DFT results

CoAu7 in I4/mmm
functional: HSE12s
magnetic moment: 0.0 Bohr magnetons per atom

RaSrO4 in C2/m, at 12 GPa
functional: HSE06
electron effective mass m*: 0.53 m0

Ba-Cu-Zn compound BaCuZn₃ in Pm3̄m, on the lattice of BaPtZn3
functional: LDA+SOC
D(E) averaged from about 0.2 eV below to about 0.2 eV above E_F: 0.619 states/eV per atom

CdBr₂ (cadmium bromide), free-standing 2D crystal, +1% uniaxial strain in its plane, at right angles to a shortest lattice vector
functional: PBEsol
calculated min. direct gap: 3.298 eV

Mn₄Pt₂Pd₂CoNi₃ in I4mm
functional: PBEsol
D(E) averaged from about 0.4 eV below to about 0.4 eV above E_F: 1.079 states/eV per atom
spin polarisation near the Fermi level: -4.49 %
largest atomic spin magnetic moment: 3.623 μ_B

BNH₂ in P4₃2₁2, at 1.5 GPa
functional: r2SCAN+D4
electron effective mass m*: 1.42 m0

Bi₂Se₃O₁₀ in C2/c
functional: HSE06
calculated min. direct gap: 5.048 eV

Ir-Pt-Ag-Al compound IrPtAg₃Al₅ in P4mm
functional: BEEF-vdW
D(E) averaged from about 0.2 eV below to about 0.2 eV above E_F: 0.297 states/eV per atom

P₃Se₄ in R3̄m
functional: SOGGA
D(E) averaged from about 0.2 eV below to about 0.2 eV above E_F: 0.428 states/eV per atom

Hf₂ZrGeS₈ in Cmmm
functional: PBEsol
atomic volume: 22 Å³ per atom

MgZnPbTiO₆ in R3, on the lattice of MgZnPbMnO6
functional: HSE06
calculated E_gap: 3.5 eV

Mg-Ag compound MgAg₃ in Pmmn
functional: PBEsol
remark: without LO-TO splitting
highest Γ-point phonon frequency: 230 cm⁻¹

Cs₃H₂F in I4/mmm
functional: PBE0
calculated E_gap: 4.4 eV

InSbSe₂ in P4/mmm
functional: PBEsol
atomic volume: 25 Å³ per atom

ScAu₄As₂ (scandium gold arsenide) in P4₂/mnm
functional: optPBE-vdW
atomic volume: 20 Å³ per atom

MoP (molybdenum phosphide) in P6₃/mmc
functional: PBEsol
calculated E_gap: 0.0 eV
experimental value: MoP (P-6m2): band gap = 0 eV (a metal, no gap)